Computed values

Q: What does PET-OMAD-S+D3(BJ) (machine-learned potential) give for Al$_2$PAs (P-4m2) (at the lattice parameters of Ga$_2$PAs)?
A: The elastic constant C44 is 50.58 GPa, the Poisson's ratio (Hill average) is 0.306, the longitudinal speed of sound in a polycrystal is 6.503 km/s, the transverse speed of sound in a polycrystal is 3.437 km/s and the elastic Debye temperature is 416.4 K.

Task: estimate the RPBE result for delta-hafnium nitride.
Answer: elastic constant C44 114.9 GPa, Poisson's ratio (Hill average) 0.257, longitudinal speed of sound in a polycrystal 5.851 km/s, transverse speed of sound in a polycrystal 3.347 km/s and elastic Debye temperature 484.0 K
Measurements on it find a C44 of 150 GPa (295 K, neutron scattering), a Poisson's ratio of 0.25 (cubic) and a Debye temperature of 291 K (NaCl type, 298 K, diffraction, X-ray Debye-Waller factors).

Q: What does rev-vdW-DF2 give for In$_2$TeSe (P6$_3$mc)?
A: The elastic constant C44 is 7.50 GPa and the Poisson's ratio (Hill average) is 0.275.

Q: What does PET-OMAD-S (machine-learned potential) give for Zr$_2$Hf$_3$N$_5$ (R-3m)?
A: The elastic constant C44 is 195.6 GPa, the Poisson's ratio (Hill average) is 0.258, the longitudinal speed of sound in a polycrystal is 6.315 km/s, the transverse speed of sound in a polycrystal is 3.608 km/s and the elastic Debye temperature is 528.2 K.